{"formula": "Sc-Co-Au-Ga compound Sc4CoAu2Ga", "sg": "R-3m, #166", "xc": "r²SCAN+rVV10", "mean density of states in a window of roughly ±0.2 eV centred on E_F [states/eV per atom]": 0.613}
{"formula": "Ir2Cu3Al3", "sg": "P3m1", "case": "+1.5% biaxial strain in the (0001) plane", "xc": "GGA-PBEsol", "mean density of states in a window of roughly ±0.2 eV centred on E_F [states/eV per atom]": 0.311, "total energy per atom referenced to zero strain [meV per atom]": 6.134}
{"formula": "CoAgPtNiAl4", "sg": "Pmmm", "xc": "HSE12s", "remark": "doubtful: it relaxed to a cell whose proportions differ from the given one's by over 8%", "mean density of states in a window of roughly ±0.2 eV centred on E_F [states/eV per atom]": 0.182, "spin polarization near E_F [%]": -3.14, "maximum local spin moment [μB]": 1.809}
{"formula": "Ni-Au-Sn compound Ni4AuSn", "sg": "C2/m, #12", "case": "keeping the Ni4CuSn lattice", "xc": "GGA-PBEsol", "remark": "doubtful: the average over energy may be far from the value at the Fermi level itself, and can even change the other way", "mean density of states in a window of roughly ±0.2 eV centred on E_F [states/eV per atom]": 0.804}
{"formula": "Fe-Pt compound Fe3Pt", "sg": "P4/mmm, #123", "xc": "MVS", "mean density of states in a window of roughly ±0.2 eV centred on E_F [states/eV per atom]": 0.595, "average electron speed at the Fermi level [10⁵ m/s]": 3.848, "spin polarization near E_F [%]": -56.81, "maximum local spin moment [μB]": 3.099, "experimental value": "Fe3Pt (Pm-3m): ordered moment = 2.7 μB (for Fe)"}
{"formula": "W-Mo-Co compound W2MoCo3", "sg": "Pmm2, #25", "case": "1.5 GPa", "xc": "r²SCAN+rVV10", "mean density of states in a window of roughly ±0.2 eV centred on E_F [states/eV per atom]": 1.065}
{"formula": "Ti2CrRuN4", "sg": "P-6m2", "xc": "GGA-PBEsol", "mean density of states in a window of roughly ±0.2 eV centred on E_F [states/eV per atom]": 0.641}
{"formula": "Y-Zn-In compound Y2Zn2In", "sg": "P4/mbm, #127", "xc": "r²SCAN-L", "remark": "doubtful", "mean density of states in a window of roughly ±0.2 eV centred on E_F [states/eV per atom]": 0.791}
{"formula": "LiSc2CSn", "sg": "P4/mmm, #123", "xc": "HSE", "mean density of states in a window of roughly ±0.2 eV centred on E_F [states/eV per atom]": 0.290}
{"formula": "W-Ru-Ni compound W2Ru3Ni", "sg": "Cm, #8", "xc": "GGA-PBEsol", "mean density of states in a window of roughly ±0.2 eV centred on E_F [states/eV per atom]": 1.060}
{"formula": "Ti6RuTeSe", "sg": "P-6, #174", "case": "keeping the Zr6RuTeSe lattice", "xc": "revTPSS", "mean density of states in a window of roughly ±0.2 eV centred on E_F [states/eV per atom]": 1.240}
{"formula": "Hf-Pd-Ni-Ga compound HfPdNiGa", "sg": "F-43m, #216", "xc": "rSCAN", "mean density of states in a window of roughly ±0.2 eV centred on E_F [states/eV per atom]": 0.602, "average electron speed at the Fermi level [10⁵ m/s]": 4.194}
{"formula": "La-Pt-Li compound La2PtLi", "sg": "Pmc21, #26", "case": "keeping the La2PtPd lattice", "xc": "GGA-PBEsol", "mean density of states in a window of roughly ±0.2 eV centred on E_F [states/eV per atom]": 0.975}
{"formula": "vanadium chromium germanide V3Cr3Ge2", "sg": "R32, #155", "case": "+0.8% isotropic strain within the (0001) plane", "xc": "GGA-PBEsol", "mean density of states in a window of roughly ±0.2 eV centred on E_F [states/eV per atom]": 0.493, "total energy per atom referenced to zero strain [meV per atom]": 2.039, "mean in-plane normal stress in the tension-positive convention [GPa]": 3.297}
{"formula": "calcium copper arsenide CaCu6As2", "sg": "P4/mmm, #123", "case": "+3.38% shear deformation between [110] and [001]", "xc": "SCAN+rVV10", "mean density of states in a window of roughly ±0.2 eV centred on E_F [states/eV per atom]": 0.304}
{"formula": "Ba-Co-Cu compound BaCo3Cu2", "sg": "P6/mmm, #191", "xc": "HSEsol", "mean density of states in a window of roughly ±0.2 eV centred on E_F [states/eV per atom]": 0.292, "spin polarization near E_F [%]": -21.35, "shear modulus (VRH average) [GPa]": 34.00, "Young's modulus (Voigt–Reuss–Hill average) [GPa]": 89.37, "elastic tensor component C11 [GPa]": 125.5, "elastic tensor component C12 [GPa]": 67.78}
{"formula": "Ba-Mg-Cu compound BaMgCu", "sg": "P4/nmm, #129", "xc": "HSE12s", "mean density of states in a window of roughly ±0.2 eV centred on E_F [states/eV per atom]": 0.672}
{"formula": "hafnium germanide Hf2Ge", "sg": "I4/mcm, #140", "case": "[001] axis strained by +1.5%, remaining dimensions unchanged", "xc": "HSE12s+SOC", "remark": "doubtful", "mean density of states in a window of roughly ±0.2 eV centred on E_F [states/eV per atom]": 0.372}
{"formula": "FeRuPt4Ni4", "sg": "P4mm", "xc": "GGA-PBEsol", "mean density of states in a window of roughly ±0.2 eV centred on E_F [states/eV per atom]": 1.379, "spin polarization near E_F [%]": -37.39, "maximum local spin moment [μB]": 2.802}
{"formula": "niobium aluminum carbide Nb5AlC2", "sg": "P-6m2, #187", "case": "keeping the Zr5AlC2 lattice", "xc": "HSE", "mean density of states in a window of roughly ±0.2 eV centred on E_F [states/eV per atom]": 0.557}
{"formula": "W-Pt compound WPt5", "sg": "Amm2, #38", "xc": "LDA", "mean density of states in a window of roughly ±0.2 eV centred on E_F [states/eV per atom]": 0.956}
{"formula": "RuZn7", "sg": "Fm-3m", "xc": "HSE", "mean density of states in a window of roughly ±0.2 eV centred on E_F [states/eV per atom]": 0.333}
{"formula": "La-Ru-Ni compound LaRu3Ni2", "sg": "P6/mmm, #191", "xc": "r²SCAN", "mean density of states in a window of roughly ±0.2 eV centred on E_F [states/eV per atom]": 1.098, "shear modulus (VRH average) [GPa]": 49.96, "Young's modulus (Voigt–Reuss–Hill average) [GPa]": 137.7, "elastic tensor component C11 [GPa]": 245.8, "elastic tensor component C12 [GPa]": 188.4, "elastic tensor component C13 [GPa]": 133.3}
{"formula": "Au3AsSe4", "sg": "P-43m", "xc": "GGA-PBEsol", "mean density of states in a window of roughly ±0.2 eV centred on E_F [states/eV per atom]": 0.544, "shear modulus (VRH average) [GPa]": 8.94, "Young's modulus (Voigt–Reuss–Hill average) [GPa]": 25.71, "elastic tensor component C11 [GPa]": 75.58, "elastic tensor component C12 [GPa]": 66.68, "elastic tensor component C44 [GPa]": 14.21}
{"formula": "Ag-Zn-Ga compound Ag6ZnGa", "sg": "P-6m2, #187", "case": "6 GPa", "xc": "PBEsol+SOC", "remark": "doubtful: the k-mesh, or the interpolation on it, may be too coarse", "mean density of states in a window of roughly ±0.2 eV centred on E_F [states/eV per atom]": 0.280}
{"formula": "Nb-Ag compound NbAg2", "sg": "P6/mmm, #191", "case": "+1.12% shear deformation between [0001] and [1-100]", "xc": "GGA-PBEsol", "mean density of states in a window of roughly ±0.2 eV centred on E_F [states/eV per atom]": 0.315, "average electron speed at the Fermi level [10⁵ m/s]": 5.043, "total energy per atom referenced to zero strain [meV per atom]": 0.268, "shear component of the stress tensor [GPa]": 0.462}
{"formula": "Ru (ruthenium metal)", "xc": "GW (G₀W₀@PBEsol)", "mean density of states in a window of roughly ±0.2 eV centred on E_F [states/eV per atom]": 0.755, "average electron speed at the Fermi level [10⁵ m/s]": 6.769}
{"formula": "Ti-Pd-Cu-In compound TiPdCuIn", "sg": "F-43m, #216", "xc": "GGA-PBEsol", "mean density of states in a window of roughly ±0.2 eV centred on E_F [states/eV per atom]": 0.503, "average electron speed at the Fermi level [10⁵ m/s]": 3.295, "shear modulus (VRH average) [GPa]": 36.62, "Young's modulus (Voigt–Reuss–Hill average) [GPa]": 101.6, "elastic tensor component C11 [GPa]": 162.8, "elastic tensor component C12 [GPa]": 143.7}
{"formula": "Sc-Ni-Cd compound ScNi2Cd", "sg": "Fm-3m, #225", "xc": "r²SCAN", "mean density of states in a window of roughly ±0.2 eV centred on E_F [states/eV per atom]": 0.702, "average electron speed at the Fermi level [10⁵ m/s]": 4.779, "shear modulus (VRH average) [GPa]": 35.59, "Young's modulus (Voigt–Reuss–Hill average) [GPa]": 97.63, "elastic tensor component C11 [GPa]": 143.7, "elastic tensor component C12 [GPa]": 118.5}
{"formula": "Hf-Ru-Rh compound Hf3RuRh2", "sg": "P4/mmm, #123", "case": "4 GPa", "xc": "GGA-PBEsol", "mean density of states in a window of roughly ±0.2 eV centred on E_F [states/eV per atom]": 0.740}
{"formula": "yttrium indium nitride Y6In2N", "sg": "Fm-3m, #225", "xc": "r²SCAN", "remark": "doubtful", "mean density of states in a window of roughly ±0.2 eV centred on E_F [states/eV per atom]": 0.823}
{"formula": "TiB (titanium monoboride)", "sg": "Pnma, #62", "case": "+1.2% isotropic strain within the (010) plane", "xc": "HSE", "mean density of states in a window of roughly ±0.2 eV centred on E_F [states/eV per atom]": 0.344, "total energy per atom referenced to zero strain [meV per atom]": 5.230, "mean in-plane normal stress in the tension-positive convention [GPa]": 6.440}